{"compound": "CoCuAl2", "space_group": "P4/mmm", "system": "in the TiCuAl2 lattice", "method": "SCAN", "density of states N(E) averaged over approximately EF ± 0.2 eV [states/eV per atom]": 0.326, "average Fermi velocity [10⁵ m/s]": 6.616, "spin polarisation near the Fermi level [%]": -29.48, "largest on-site spin moment [μ_B]": 1.365}
{"compound": "TiAl3-type Pd3In", "space_group": "I4/mmm", "method": "rev-vdW-DF2", "mean atomic volume [Å3/atom]": 16}
{"compound": "WMoC2", "space_group": "P-6", "method": "PET-OMat-S (machine-learned potential)", "enthalpy of formation [eV/atom]": 0.1}
{"compound": "InAlPSb", "space_group": "Pmc21", "method": "GGA-PBEsol", "lowest zone-centre optic mode frequency (negative when imaginary) [1/cm]": 31.77, "orientation-averaged phonon thermal conductivity at room temperature [W/(m K)]": 14.15, "average lattice thermal conductivity of the isotopically pure crystal at room temperature [W/(m K)]": 14.23}
{"compound": "Mg2Cd2ZnSe5", "space_group": "Imm2", "method": "HLE17", "effective mass of electrons [m_0]": 0.20}
{"compound": "RbK2P", "space_group": "Fm-3m", "method": "HSE06 hybrid DFT", "a-axis length [Å]": 8.034, "crystallographic density Dx [g/cm³]": 2.493, "⟨dNN⟩ [Å]": 3.479}
{"compound": "AuAlSeS", "space_group": "Pma2", "method": "rVV10", "hole eff. mass (directional harmonic avg.) [m_0]": 0.340, "G_VRH [GPa]": 15.01, "Young's modulus (Voigt–Reuss–Hill average) [GPa]": 37.98, "highest zone-center phonon frequency of the computed cell [1/cm]": 458.9, "ΔE_mix vs. Pccm AuAlS2 and Pccm AuAlSe2 [meV/atom]": 1.826, "Poisson's ratio (Voigt–Reuss–Hill average)": 0.266}
{"compound": "AlPS4", "space_group": "I-4", "method": "GGA-PBEsol", "Debye characteristic temperature from elastic data [K]": 310.6}
{"compound": "GaTaO4", "space_group": "Cmmm", "system": "+3% [100] uniaxial strain, lateral dimensions fixed", "method": "rSCAN", "computed energy band gap [eV]": 2.4, "expt.": "unstrained GaTaO4 (P2/c): band gap = 4.61 eV (powder, diffuse reflectance)"}
{"compound": "GaAl3BAs5", "space_group": "R3m", "system": "(0001) biaxial strain, ε = -0.75%", "method": "r2SCAN meta-GGA", "computed energy band gap [eV]": 0.5}
{"compound": "CuNbO3", "space_group": "C2/m", "system": "-1% biaxial strain in the (001) plane", "method": "MACE-MPA-0+D3(BJ) (machine-learned potential)", "ΔE vs. the undeformed cell [meV/atom]": 0.922, "⟨σ∥⟩ (tension positive) [GPa]": -1.106}
{"compound": "SrMn2P2", "space_group": "P-3m1", "method": "GGA-PBEsol", "magnetic moment per atom [Bohr magnetons per atom]": 0.7}